Simulation summary

Formula  Space group  System  Functional  Remark  Calculated band gap [eV]  experiment
Ba₃Mg₃Sb₂AsH₃  R3  -  vdW-DF-C09  -  1.59  -
InGaBP₃  P6₃mc  under biaxial strain of -1% in the (0001) plane  HSE06  -  0.72  -
LaScIn2O6  R-3  -  GW (G0W0 from r²SCAN)  -  4.53  -
KSnGaF6  P312  -  DD-RSH-CAM  -  7.10  -
Ga4Al3PAs6  R3m  -  HSE06  -  1.78  -
α-platinum dioxide  P6₃mc  under biaxial strain of +1% in the (0001) plane  rev-vdW-DF2  -  1.11  PtO2 (P-3m1): band gap = 1.3 eV (film, optical)
Hf2Ge  I4/mcm  -1% biaxial strain in the (001) plane  HSE06  -  0.00  unstrained Hf2Ge (I4/mcm): band gap = 0 eV (metallic, no gap)
Li4CuNBrCl  Imm2  -0.5% biaxial strain in the (010) plane  rMS-RPBEl  -  1.50  -
Ag₄RhCu  I422  -  PBEsol  -  0.00  -
alpha-tellurium dioxide  P4₁2₁2  -  HSE06  -  4.15  band gap = 3.58 eV (powder, 295 K, diffuse reflectance)
Mg₂Zn₄S₃Te₃  P3m1  -  HSE06  -  1.39  -
RbK₃SeSO₆  P3m1  -  HSE06  -  5.75  -
In₄AsBi₃  R3m  -  LDA  -  0.00  -
potassium germyl (KGeH₃)  P2₁/m  -  HSE06  -  3.13  -
RhSbO₄  Cmmm  -  PBEsol  -  0.00  -
Sr₂SiSe₅  Cm  in the Ba₂SiSe₅ lattice  HSE06  -  2.10  -
Li3NbS3Te  R3m  -1% biaxial strain in the (0001) plane  DSH  -  4.32  -
tin carbide (SnC)  P4₂/mnm  -  r²SCAN+D3(BJ)-ATM  -  1.29  -
TaV  P4/nmm  (2,2) superlattice  HSE06  -  0.00  -
InAl₂PAs₂  Imm2  at 0.5 gigapascals  HSE06  -  2.20  -
Li₄OBr₂  I4/mmm  -  LDA  -  4.40  -
Ta₂NbMoC₃  R3m  -  r²SCAN  -  0.00  -
beta-Mg2P2O7  C2/m  -  DD-RSH-CAM  -  10.13  -
PtPd₂  P3̄m1  under biaxial strain of +3% in the (0001) plane  PBEsol  -  0.00  -
Y₃SbTe₂  Immm  -  BEEF-vdW  -  0.00  -
GaBNP  Pmc21  -2.4% uniaxial strain along [100]  PBEsol  doubtful: the gap is so narrow that the bands may be crossed or inverted  0.12  -
Ti₃VC₂N₂  Cmmm  -  r²SCAN+SOC  -  0.00  -
Ba₂VS₂Se₂  I4/mmm  -  HSE06  -  0.00  -
CdNiSnSe4  I-4  -  PBEsol+SOC  not the ground state  0.00  -
cubic CsO4Cl  F-43m  -  rSCAN  -  6.15  -
antiperovskite Mn₃PtN  -  -  r²SCAN+rVV10  not the ground state  0.00  -
rhombohedral LaAlO3  R-3c  +0.75% shear strain between [1-100] and [11-20]  HSE06  doubtful: the cell may not be fully relaxed  5.18  unstrained LaAlO3 (perovskite, R-3c): band gap = 5.6 eV